Simulation summary

compound; space group; functional; atomic volume [Å3/atom]; experimental value
chalcopyrite ZnGeN2; -; DFT (r2SCAN); 11.4; ZnGeN2 (Pna21): volume = 11.40 Å³/atom (diffraction)
monoclinic AgMo6Te6; C2/m; r2SCAN+D4; 25.3; volume = 24.63 Å³/atom (diffraction)